DFT results

compound  symmetry  system  measured  functional  result
Ba3CaTi4O10  I4/mmm  on the lattice of Ba3EuTi4O10  -  MACE-MPA-0 (machine-learned potential)  Hill shear modulus 49.33 GPa; E_VRH 128.9 GPa; C11 249.9 GPa; C12 75.00 GPa; C13 67.66 GPa; C33 130.5 GPa
tetragonal MgY2Pd3  P4/mmm  -  -  PBEsol  Hill shear modulus 36.64 GPa; E_VRH 97.87 GPa; C11 140.6 GPa; C12 69.94 GPa; C13 82.99 GPa; C33 141.6 GPa
tetragonal MgHfNbAg  P4mm  -  -  PET-MAD-S 1.6 (machine-learned potential)  Hill shear modulus 20.60 GPa; E_VRH 57.51 GPa; C11 151.4 GPa; C12 42.15 GPa; C13 79.90 GPa; C33 124.8 GPa
MnPd2  Cmcm  on the lattice of MnFe2  -  MACE-MPA-0 (machine-learned potential)  Hill shear modulus 189.1 GPa; E_VRH 518.6 GPa; Poisson's ratio (Voigt–Reuss–Hill average) 0.371; speed of sound (longitudinal, polycrystalline) 8.030 km s⁻¹; vt (polycrystal) 3.631 km s⁻¹; Debye temperature from elastic wave velocities 559.6 K
La2CI2  P-3m1  -  -  rev-vdW-DF2  Hill shear modulus 15.86 GPa; E_VRH 40.62 GPa; C11 78.04 GPa; C12 28.61 GPa; C13 11.58 GPa
rhombohedral Cd7SSe4Te2  R-3m  -  -  MACE-MPA-0 (machine-learned potential)  Hill shear modulus 21.26 GPa; E_VRH 56.04 GPa; C11 77.13 GPa; C12 38.73 GPa; C13 37.12 GPa; C33 81.00 GPa
triclinic C10H8ClNO2S  P-1  -  -  SevenNet-0+D3(BJ) (machine-learned potential)  Hill shear modulus 4.22 GPa; E_VRH 11.05 GPa; Poisson's ratio (Voigt–Reuss–Hill average) 0.311
wurtzite InAs  P63mc  -  InAs (F-43m): shear modulus = 28 GPa, Young's modulus = 74 GPa  r2SCAN  Hill shear modulus 28.40 GPa; E_VRH 73.22 GPa; C11 99.84 GPa; C12 42.59 GPa; C13 30.08 GPa; C33 115.1 GPa
AlB2-type CrB2  P6/mmm  -  shear modulus = 175 GPa (single crystal, 300 K, rectangular parallelepiped resonance), Young's modulus = 540 GPa, C11 = 583.7 GPa (single crystal, 300 K, rectangular parallelepiped resonance), C12 = 117.3 GPa (single crystal, 300 K, rectangular parallelepiped resonance), C13 = 119.7 GPa (single crystal, 300 K, rectangular parallelepiped resonance), C33 = 343.3 GPa (single crystal, 300 K, rectangular parallelepiped resonance)  MACE-MPA-0 (machine-learned potential)  Hill shear modulus 172.7 GPa; E_VRH 420.8 GPa; C11 591.2 GPa; C12 137.2 GPa; C13 101.5 GPa; C33 418.1 GPa
trigonal K2PdNiH6  P-3m1  -  -  HSE06  Hill shear modulus 13.73 GPa; E_VRH 35.33 GPa; C11 39.33 GPa; C12 12.54 GPa; C13 6.73 GPa; C33 152.2 GPa
rhombohedral Ti2WCo6Ni3  R3m  -  -  EAM (force field)  Hill shear modulus 33.13 GPa; E_VRH 92.90 GPa; C11 208.0 GPa; C12 174.0 GPa; C13 94.68 GPa; C33 282.1 GPa
trigonal CsScCdCl6  P312  -  -  MACE-MPA-0 (machine-learned potential)  Hill shear modulus 5.13 GPa; E_VRH 13.48 GPa; C11 24.62 GPa; C12 11.22 GPa; C13 7.33 GPa; C33 13.62 GPa